crystal, symmetry, measured, method, result
orthorhombic Cs2SnO3, No. 63, -, r2SCAN, static permittivity 13.8
CdGeO3 ilmenite, No. 148, -, r2SCAN, mean electron mass 0.22 m_e
LuY3ZrIn3, P-31m, -, r2SCAN, energy of formation -0.48 eV/atom
tetragonal CaNi2Ge2, No. 139, -, PBEsol, energy of formation -0.59 eV/atom
orthorhombic SrHfS3, No. 63, -, r²SCAN+rVV10, density 5.38 g/cm³; cohesive energy 5.68 eV/atom
cubic Rb2Ca2W3O12, No. 198, -, r2SCAN, volume 20.3 Å³/atom
Au3In2, P-3m1, -, r²SCAN+rVV10, volume 20.8 Å³/atom
hexagonal ScCuSn, No. 186, -, r2SCAN, volume 19.1 Å³/atom
rhombohedral BaGe3Te4, No. 166, -, "r²SCAN+rVV10 with independent particles and HSE06's gap, at long wavelengths", long-wave birefringence by independent particles 0.392; long-wave refractive index by independent particles 4.77
monoclinic Sr2Pt2In, No. 15, -, "r²SCAN, from the optical spectrum", plasma energy of the free electrons 2.41 eV
monoclinic MnPtAs4, No. 10, -, r2SCAN, largest atomic moment 3.20 μB; magnetisation 0.00 T; size of the spin polarisation at Fermi level 0.0 %; lead of parallel spins over the best other order -57.3 meV per magnetic atom
monoclinic LiBe2F5, No. 15, -, r²SCAN+rVV10, volume 10.8 Å³/atom
TiOF, Pmmn, -, rev-vdW-DF2, net moment 0.00 μB/atom
delta-AlO(OH), No. 31, volume = 7.05 Å³/atom (diffraction), PBEsol, volume 7.0 Å³/atom
LiRaBr3, R-3c, -, r²SCAN+rVV10, theoretical band gap 4.51 eV
high-temperature cubic RbClO4, -, "RbClO4 (Pnma): formation enthalpy = -437.2 kJ/mol (298.15 K, evaluated thermochemical table)", r2SCAN, energy of formation -0.71 eV/atom